Computed values

crystal, space group, system, observed, theory, remark, result
Cs-Be-Sn compound Cs₂BeSn, Cmcm, nonmagnetic calculation, -, r2SCAN, -, theoretical direct band gap 1.06 eV
FeTcI6, Pm, -, -, r2SCAN+rVV10, -, theoretical direct band gap 1.04 eV
lutetium oxychloride, R3̄m, -, -, HSE06, -, theoretical direct band gap 6.30 eV
KCrGeTe3, P-31m, -, -, PBE, -, enthalpy of formation -0.35 eV atom⁻¹
Tl2CO3, C2/m, -, -, HSE06, -, theoretical VBM–CBM gap 3.82 eV
Sr7V2O10, I4/mmm, -, -, r2SCAN+U, -, theoretical VBM–CBM gap 0.00 eV
potassium plumbate, Cmc2₁, -, -, PBE, -, mass density 4.74 g cm⁻³; formation energy ΔEcp relative to the most competing phases -39 meV per atom; E_coh per atom 3.57 eV atom⁻¹
cesium yttrium fluoride (Cs₃YF₆), Fm3̄m, -, -, HSE06, -, theoretical direct band gap 7.83 eV; mass density 4.00 g cm⁻³; formation energy ΔEcp relative to the most competing phases 33 meV per atom
lanthanum iron antimonide (La₃FeSb₆), Cmme, -, -, r2SCAN, -, total magnetic moment per atom 0.00 μB per atom
sodium lithium chromium fluoride (Na₄Li₆Cr₅F₂₄), Fddd, -, -, r2SCAN+U, the magnetic order is undecided, total magnetic moment per atom 0.41 μB per atom
yttrium cobalt germanide (YCo₂Ge₂), I4/mmm, -, -, PBE, -, mass density 7.37 g cm⁻³; formation energy ΔEcp relative to the most competing phases -87 meV per atom; E_coh per atom 4.95 eV atom⁻¹; density of states at the Fermi energy 0.62 per eV per atom
Cr₃F₄O₂, P4₁2₁2, -, -, r2SCAN+rVV10, -, total magnetic moment per atom 1.11 μB per atom
cupric oxide, Cccm, -, CuO (C2/c): volume = 10.13 Å³/atom (diffraction), r2SCAN, -, mean atomic volume 9.8 A^3/atom
lithium europium fluoride (LiEuF₃), R3̄c, -, -, r2SCAN, -, total magnetic moment per atom 1.40 μB per atom
ordered K₀.₄Na₁.₆O, I4/mmm, -, -, PBE, -, mass density 2.43 g cm⁻³; E_coh per atom 2.89 eV atom⁻¹
Co-Ir-Pt compound Co₆IrPt, Fm3̄m, -, -, r2SCAN, -, theoretical VBM–CBM gap 0.00 eV
CLa₂Mn₂Si₂, C2/m, -, -, r2SCAN, -, max. atomic moment 2.78 μ_B; magnetization 0.00 T; absolute spin polarisation at the Fermi level 0.0 %; energy gain of the FM state over the most stable alternative spin configuration -217 meV per magnetic atom
gadolinium dichloride, P3̄m1, -, -, r2SCAN+rVV10, -, total magnetic moment per atom 0.00 μB per atom
calcium beryllium nitride (Ca₂Be₇N₆), R3, -, -, HSE06, -, theoretical direct band gap 3.71 eV
Ga4Se3S, P3m1, -, -, HSE06, -, theoretical VBM–CBM gap 2.11 eV
potassium gold sulfide (KAu₃S₂), P3̄m1, -, -, r2SCAN, -, enthalpy of formation -0.49 eV atom⁻¹
zinc iron selenide (ZnFe₂Se₄), I4̄, -, -, r2SCAN, -, max. atomic moment 3.46 μ_B; magnetization 0.00 T; energy gain of the FM state over the most stable alternative spin configuration -455 meV per magnetic atom
rubidium iron chloride (RbFeCl₃), Cmmm, -, -, r2SCAN+U+rVV10, -, enthalpy of formation -1.67 eV atom⁻¹
sodium copper tantalum selenide (Na₂CuTaSe₄), I222, -, -, r2SCAN, -, total magnetic moment per atom 0.00 μB per atom
dolomite-type B₂CrO₆Yb, -, -, -, r2SCAN+U, -, enthalpy of formation -2.88 eV atom⁻¹
cesium lithium iron oxide (Cs₂LiFeO₄), I4̄m2, -, -, r2SCAN, -, total magnetic moment per atom 0.00 μB per atom
Ba(OH)₂·H₂O, Pm, -, -, r2SCAN, -, mean atomic volume 10.5 A^3/atom
Na₄O₆Rb₂, P6̄m2, -, -, HSE06, -, theoretical direct band gap 3.29 eV; mass density 3.21 g cm⁻³; formation energy ΔEcp relative to the most competing phases 29 meV per atom
lithium chromium molybdenum chloride (LiCrMoCl₇), C2, -, -, r2SCAN, -, mass density 2.99 g cm⁻³; formation energy ΔEcp relative to the most competing phases 32 meV per atom; E_coh per atom 3.46 eV atom⁻¹
Ba₂NO₃Ta, P4/nmm, -, -, PBE, -, mean atomic volume 16.6 A^3/atom
AgBr₂FeO, P2₁/c, -, -, r2SCAN+U+rVV10, -, mean atomic volume 22.1 A^3/atom
BaFeO₆Te, P312, -, -, r2SCAN+U, the magnetic order is undecided, total magnetic moment per atom 0.44 μB per atom